DFT results

Compound, Symmetry, Case, measured, Method, Result
Cd₂AsP₃, C2, -, -, DFT (PBE), calculated widest gap near the Fermi level 0.714 eV; calculated gap between filled and empty levels 0.714 eV
(110) TiWSi₄ surface, F222, 6.0 Å thick layer, -, optB86b-vdW, work function 4.5 eV
(110) chalcopyrite copper indium diselenide surface, I-42d, 8.3 Å thick layer, "CuInSe2 (I-42d): ionisation energy 5.65 eV (single crystal, (011) face, photoelectron spectroscopy)", DFT (PBEsol), ionization energy 5.1 eV
(110) Mn₂ZnAl surface, P4/mmm, 7.7 Å thick layer, -, DFT (PBEsol), net moment 1.3 μB/atom